1. scheelite LiYF4: revPBE+D3 V/N 12.2 Å³/atom [measured: volume = 11.93 Å³/atom (diffraction)]
2. BaB6 (Pm-3m): r2SCAN C33 397 GPa, C44 115 GPa, C66 115 GPa
3. α-quartz-type GaAsO4: vdW-DF-cx C33 96.9 GPa, C44 26.0 GPa, C66 15.9 GPa [measured: C33 = 103.5 GPa (single crystal, Brillouin spectroscopy), C44 = 30.7 GPa (single crystal, Brillouin spectroscopy), C66 = 19.1 GPa (by Brillouin spectroscopy, on a single crystal)]
4. Li2PbGeS4 (I-42m): PBE0 formation energy per atom -0.91 eV atom⁻¹
5. Ce15B8N25 (R-3c): r²SCAN+D3 spin moment at the Ce site 0.59 μ_B
6. TlPbI3 (Cmcm), on the r2SCAN+rVV10 structure: G₀W₀@HSE06 calculated smallest direct band-gap energy E_g,dir 3.44 eV [measured: band gap = 2.3 eV]
7. Cs2AgVS4 (Fddd): vdW-DF2 calculated smallest direct band-gap energy E_g,dir 1.49 eV
8. rhombohedral Bi (R-3m): rev-vdW-DF2 v_L 2.39 km/s, transverse sound velocity 1.28 km/s, Θ_D 124 K [measured: longitudinal speed of sound = 2.18 km/s (bulk (plate) velocity), transverse speed of sound = 1.1 km/s (293 K, isotropic solid), Debye temperature = 117 K (calorimetric, low-temperature limit)]
9. ZrSiO4 (I41/amd): vdW-DF2 bulk modulus 194 GPa [measured: bulk modulus = 225 GPa (zircon)]
10. CsSc(SeO3)2 (Pnma): revPBE+D3 formation energy per atom -1.72 eV atom⁻¹
11. Tl4Ta2S11 (P-1), on the r2SCAN+rVV10 structure: HISS calculated E_g 2.45 eV
12. A-type Pr2O3: LDA (remark: 4f levels left out) calculated E_g 3.71 eV [measured: band gap = 3.8 eV (hexagonal)]